Computed values

With DFT-PBE, we obtain for trigonal ordered Sn0.125Si0.875C (space group P3m1) a conduction-band effective mass of 0.39 m_0.

With DFT-PBE, we obtain for orthorhombic ordered In0.2Ga0.8As (space group Imm2) a formation energy from the elements of -0.3 eV atom⁻¹.

With SevenNet-0 (machine-learned potential), we obtain for InS (space group I4/mcm) (-0.75% uniaxial strain along [001]) an atomic volume of 26 Å³ per atom. When unstrained InS (Pnnm) is measured, the volume is 23.29 Å³/atom (diffraction).

With WC, we obtain for WC-type NbN (+2% strain applied along the [0001] axis) a calculated band-gap energy of 0.0 eV. Experiment gives unstrained NbN (Fm-3m) a band gap of 0 eV (a metal, no gap).

Calculations on AuTaN2 (space group R-3m) with TPSS (remark: doubtful: it includes the strain energy of another functional's geometry) yield a formation energy from the elements of -0.4 eV atom⁻¹.

With DFT-PBE, we obtain for rhombohedral InBP2 (space group R3m) an electronic density of states at the Fermi level N(E_F) of 0.067 states/eV per atom.

Calculations on orthorhombic CrNbSe4 (space group Cmmm) with DFT-r2SCAN yield a magnetic moment per atom of 0.5 μB/atom.

With rVV10, we obtain for romarchite (SnO) (under biaxial strain of +1% in the (001) plane) (remark: without LO-TO splitting) a highest optical phonon frequency at Γ of 412 cm-1.

Calculations on SiGe9 (space group Imm2) (-1.5% biaxial strain in the (100) plane) with GFN1-xTB (tight binding) yield an atomic volume of 24 Å³ per atom.

Calculations on monoclinic Ta3Ge4Si2 (space group C2) (shear strain of +1.5% between the [010] and [001] directions) with optB86b-vdW yield a density of states within about 0.2 eV of the Fermi energy of 0.385 states/eV per atom.

Calculations on Fe7Co (space group P2/m) (+0.8% biaxial strain in the (100) plane) with MEAM (force field) yield an atomic volume of 12 Å³ per atom.

Calculations on tetragonal In2AlAs3 (space group I-4m2) with DFT-PBE (remark: without LO-TO splitting) yield a highest optical phonon frequency at Γ of 333 cm-1.